Mg3ZnSTeSe2 (Amm2), on the lattice of Cd3ZnSTeSe2 | B1WC | calculated band gap E_g: 1.74 eV
RhCo3Ag3Cu (P-4m2) | LAK | mean density of states in a window of roughly ±0.2 eV centred on E_F: 0.680 states/eV per atom | spin polarization near the Fermi level: -67.21 % | largest local magnetic moment (spin contribution): 2.114 Bohr magnetons
Cr4PtPdNi2 (Cmmm), at 10 GPa | PET-OMat-S (machine-learned potential) | bulk modulus K: 289 GPa
Tl2NbO3F (I4mm) | LAK (remark: doubtful) | average electron effective mass: 0.51 mₑ
VNi (P4/mmm), -1% uniaxial strain along [001] | r2SCAN | avg. transverse strain ε_T: 0.317 %
Y5Pt4 (C2/m) | MACE-MPA-0 (machine-learned potential) | ΔE_f: -1.12 eV/atom
W5Mo7 (P2/m) | r2SCAN | optical reflectance for 589 nm light: 58.98 % | refractive index n (λ = 193 nm): 1.177
C2H6I5SeTa (Cmc21) | MS1 (remark: doubtful) | orientationally averaged effective hole mass (harmonic average): 1.635 mₑ
La4HF3Cl8 (Imm2), at 1 GPa | HSE06+D3 | volume: 23.1 Å³ per atom
C12H8AgN5O3 (C2), at 1.5 GPa | r²SCAN+rVV10 | volume: 9.8 Å³ per atom [measured: C12H8AgN5O3 (C2) at ambient pressure: volume 11.46 Å³/atom (293 K, diffraction)]
Sr2YFeO6 (Fm-3m) | vdW-DF2 | polycrystalline shear modulus in the Voigt-Reuss-Hill approximation: 51.03 GPa | E_Hill: 135.4 GPa | single-crystal elastic constant C11: 212.5 GPa | single-crystal elastic constant C12: 89.26 GPa | single-crystal elastic constant C44: 44.96 GPa | largest local magnetic moment (spin contribution): 2.315 Bohr magnetons
CaC4O4 (I41/amd), -1.6% uniaxial strain along [100] | LAK | average electron effective mass: 1.96 mₑ
Al4As3Sb (P-4m2) | MS1 (remark: doubtful) | average electron effective mass: 0.26 mₑ
TiCu3 (Pm-3m) | PBEsol (remark: doubtful) | single-crystal elastic constant C11: 165.5 GPa
RuNiCu (Imm2), at 2.5 GPa | PBEsol | mean density of states in a window of roughly ±0.2 eV centred on E_F: 1.484 states/eV per atom | mean magnitude of the group velocity on the Fermi surface: 2.076 10⁵ m/s
TaWNb2Si4As4 (I4mm) | PBEsol (remark: without LO-TO splitting) | top zone-centre optical mode: 489 1/cm